Mn4Ni3Pd in Im-3m by MACE-MPA-0 (machine-learned potential) -> volume 13.3 Å³ per atom
MoWP3N in Cm by DFT (r2SCAN) -> volume 13.3 Å³ per atom
CdNiPt2 in C2/m, +1% biaxial strain parallel to (010) by DFT (PBE) -> volume 15.5 Å³ per atom
ZnBe3S2Se2 in R3m by DFT (PBEsol) -> volume 16.8 Å³ per atom
TiAl4C4 in P-3m1 by SevenNet-l3i5 (machine-learned potential) -> volume 11.3 Å³ per atom
Ta3Ti2HfN6 in Pmm2, under uniaxial strain of +1.5% in the [001] direction by DFT (r2SCAN) -> volume 10.5 Å³ per atom
α-cristobalite-like CO2, under uniaxial strain of +0.5% in the [001] direction by PET-OMAD-S+D3(BJ) (machine-learned potential) -> volume 7.5 Å³ per atom; vs lab value: unstrained CO2 (Pa-3): volume = 14.82 Å³/atom (150 K, diffraction)
Al2NP in R3m, -1.5% biaxial strain in the (0001) plane by PET-MAD-S 1.6 (machine-learned potential) -> volume 14.6 Å³ per atom
ordered InP0.5Sb0.5 in R3m by DFT (PBE) -> volume 31.6 Å³ per atom
ZrAl4C4 in P-3m1, at 8 GPa by DFT (r2SCAN) -> volume 11.3 Å³ per atom
Si8C7Ge in Pm, under uniaxial strain of +0.75% in the [001] direction by PET-OMat-S (machine-learned potential) -> volume 11.6 Å³ per atom
Ni8CoFe3 in Pmmm, -2.25% biaxial strain parallel to (100) by MACE-MPA-0 (machine-learned potential) -> volume 10.9 Å³ per atom
MnTiCa2O6 in P4/mmm by DFT (PBEsol) -> volume 10.8 Å³ per atom
ordered PbS0.25Se0.75 in I4/mmm, under uniaxial strain of +0.75% in the [001] direction by DFT (PBEsol) -> volume 27.9 Å³ per atom
Ir2B3 in C2/m, under uniaxial strain of +0.75% in the [001] direction by DFT (PBE) -> volume 10.2 Å³ per atom
PtTiSe4 in P-3m1 by rev-vdW-DF2 -> volume 21.5 Å³ per atom